Simulation summary

When CsCl-type caesium iodide (Pm-3m) is calculated with LDA (remark: without LO-TO splitting), the highest zone-center phonon frequency is 68 cm-1. Measurements on CsI (Pm-3m) find a highest zone-centre phonon of 63.71 cm⁻¹ (measured phonon dispersion).